AgAu5Cu (Imm2) by EAM (force field) => elastic-constant Debye temperature TD 185.8 K
orthorhombic SrMg5In6 (Cmmm, no. 65) by DFT (PBEsol) => elastic-constant Debye temperature TD 189.2 K
orthorhombic ordered Ga0.5Al0.5P0.25As0.75 (Pmm2, no. 25) by r2SCAN meta-GGA => elastic-constant Debye temperature TD 398.1 K
rhombohedral Au3TaSe3S (R3m, no. 160) by HSE06 hybrid DFT => elastic-constant Debye temperature TD 164.0 K
orthorhombic MoP (Pnma, no. 62) by DFT (PBEsol) => elastic-constant Debye temperature TD 561.8 K [measured: MoP (hexagonal WC-type, P-6m2): Debye temperature = 573 K (single crystal, calorimetric, specific heat)]
orthorhombic HfV2P (Cmcm, no. 63) by DFT (PBEsol) => elastic-constant Debye temperature TD 486.3 K
tetragonal ordered K0.75Rb0.25LiTe (I4mm, no. 107) by HSE06 hybrid DFT => elastic-constant Debye temperature TD 201.0 K
orthorhombic Ta6W5Mo (Immm, no. 71) by DFT (PBEsol) => elastic-constant Debye temperature TD 286.9 K
tetragonal BaSr3Bi2S (I4mm, no. 107) by PET-OMat-S (machine-learned potential) => elastic-constant Debye temperature TD 168.3 K
tetragonal CaZn2Al2 (I4/mmm, no. 139) by DFT-LDA => elastic-constant Debye temperature TD 414.5 K
monoclinic Pt2Ni2Cu5Al (C2, no. 5) by DFT (PBEsol) => elastic-constant Debye temperature TD 342.9 K
orthorhombic Zr2Ru3NiSi3 (Amm2, no. 38) by DFT (PBEsol) => elastic-constant Debye temperature TD 411.1 K